Computed values

tetragonal La$_{4}$Zn$_{2}$O(001) surface (space group I4/mmm, No. 139), film 21.8 angstroms in thickness | GAM | electron work function: 2.13 eV
rhombohedral Zr$_{4}$NbCN$_{4}$ (space group R$\bar{3}$m, No. 166), neutral Nb-on-Zr antisite (Nb$_{\mathrm{Zr}}$) (next to 6 N), supercell size: 30 atoms, reference: pure elements | TM (remark: doubtful: it includes the strain energy of another functional's geometry) | energy of formation: 1.42 eV
hexagonal CaPt$_{3}$PdB (space group P6/mmm, No. 191), neutral vacancy on the B sublattice (V$_{\mathrm{B}}$), supercell size: 36 atoms, reference: pure elements | DFT (r2SCAN) | energy of formation: 1.06 eV
tetragonal Ga$_{4}$SiGeTe$_{2}$ (space group I$\bar{4}$, No. 82) | vdW-DF-C09 | CBM effective mass: 0.03 m₀
tetragonal Zr$_{2}$Ir$_{2}$NiCuAl$_{2}$ (space group P$\bar{4}$m2, No. 115), neutral Ni-on-Al antisite (Ni$_{\mathrm{Al}}$), 32-atom supercell | hybrid DFT (HSE06) | density of states N(E) averaged over approximately E$_{F}$ ± 0.4 eV: 0.504 states/eV per atom
double perovskite La$_{2}$ZnTiO$_{6}$, S-on-O substitution (S$_{\mathrm{O}}$) (site 3 of 3), substituted fraction x = 1/24 | hybrid DFT (HSE06) | theoretical width of the largest electronic gap close to E$_{F}$: 4.274 eV | theoretical HOMO-LUMO gap: 4.274 eV [experimental value: undoped La2ZnTiO6 (P21/c): band gap 3.9 eV (powder, diffuse reflectance)]
orthorhombic BaSnO$_{3}$ (space group Imma, No. 74), Ga-on-Sn substitution (Ga$_{\mathrm{Sn}}$), substituted fraction x = 1/6 | DFT-PBEsol (remark: doubtful) | net spin magnetisation per cell: 0.124 μB | maximum site-projected spin moment: 0.020 μB
orthorhombic NiSO$_{4}$ (space group Cmcm, No. 63), neutral native Ni interstitial (Ni$_{\mathrm{i}}$), 36-atom supercell | M06-2X (remark: not the ground state; doubtful) | theoretical width of the largest electronic gap close to E$_{F}$: 4.516 eV | theoretical HOMO-LUMO gap: 4.516 eV
tetragonal Mn$_{3}$B$_{2}$ (space group P4/mbm, No. 127) | EV93 | density of states N(E) averaged over approximately E$_{F}$ ± 0.2 eV: 0.722 states/eV per atom | spin polarization near the Fermi level: 27.03 % | maximum site-projected spin moment: 1.597 μB
trigonal Ti$_{2}$TaMo$_{3}$(11$\bar{2}$0) surface (space group P3m1, No. 156), film 4.5 angstroms in thickness | DFT (r2SCAN) | density of states N(E) averaged over approximately E$_{F}$ ± 0.2 eV: 1.653 states/eV per atom
W2SSe3 (space group P3m1), Sb substituting for W (site 4 of 4), 1 in 12 | optPBE-vdW (remark: doubtful: it includes the strain energy of another functional's geometry) | energy of substitution: 4.39 eV
Ag2Zn2TeO6 (space group C2/m) | DFT (r2SCAN) | harmonic mean of the directional hole effective masses: 1.648 m₀
trigonal La$_{2}$Pd$_{6}$Zn(0001) surface (space group P$\bar{3}$m1, No. 164), film 11.7 angstroms in thickness | DFT-PBEsol | electron work function: 4.65 eV
monoclinic Sr$_{3}$In$_{4}$Ga$_{2}$(010) surface (space group C2/m, No. 12), film 4.9 angstroms in thickness | DFT-PBEsol | electron work function: 3.35 eV
Fe13Ge3 (space group Pm-3m), Cr substituting for Fe (site 4 of 4), 3.85% Cr | DFT-PBEsol (remark: doubtful) | unit cell dimension a: 5.629 angstrom | ⟨d⟩ from the doped site to its 8 NNs: 2.463 angstrom | change in average atomic volume: 0.106 %
rhombohedral Zr$_{2}$Ti$_{2}$CN$_{3}$(11$\bar{2}$0) surface (space group R3m, No. 160), film 7.8 angstroms in thickness | DFT (r2SCAN) | electron work function: 2.80 eV
orthorhombic SrAu$_{2}$AgGe(010) surface (space group Imm2, No. 44), film 9.0 angstroms in thickness | hybrid DFT (HSE06) | theoretical VBM–CBM gap: 0.00 eV
β-Lu$_{2}$Si$_{2}$O$_{7}$, Se-on-Si substitution (Se$_{\mathrm{Si}}$), substituted fraction x = 1/6 | AM05 (remark: doubtful: it includes the strain energy of another functional's geometry) | energy of substitution: 8.37 eV
trigonal ZrTa$_{2}$SiC$_{4}$ (space group P3m1, No. 156), Hf-on-Zr substitution (Hf$_{\mathrm{Zr}}$), substituted fraction x = 1/4 | DFT (r2SCAN) | energy of substitution: -0.11 eV
tetragonal WO$_{3}$ (space group P4/nmm, No. 129) | DFT (LDA) (remark: doubtful: it includes the strain energy of another functional's geometry) | heat of formation: -2.50 eV/atom [experimental value: WO3 (P21/c): formation enthalpy -201.45 kcal/mol (298 K, yellow form)]
tetragonal K$_{2}$AsOF$_{5}$ (space group I4mm, No. 107) | hybrid DFT (HSE06) | Hill shear modulus: 8.78 GPa | aggregate Young's modulus Y (VRH): 22.97 GPa | elastic stiffness coefficient c$_{11}$: 33.22 GPa | elastic stiffness coefficient c$_{12}$: 13.85 GPa | elastic stiffness coefficient c$_{13}$: 14.04 GPa | elastic stiffness coefficient c$_{33}$: 29.92 GPa
Ni3AgSn3 (space group Cm), (010) surface, 4.1 Å film | WC (remark: doubtful: it includes the strain energy of another functional's geometry) | E$_{surf}$: 1.32 J/m²
RbKNaSb (space group F-43m), neutral K vacancy, 32-atom cell | r2SCAN0 (remark: doubtful: the k-mesh, or the interpolation on it, may be too coarse) | theoretical width of the largest electronic gap close to E$_{F}$: 1.378 eV
TeO3 (space group R-3c), Sn substituting for Te, 1 in 8 | DFT-PBEsol | energy of substitution: 1.55 eV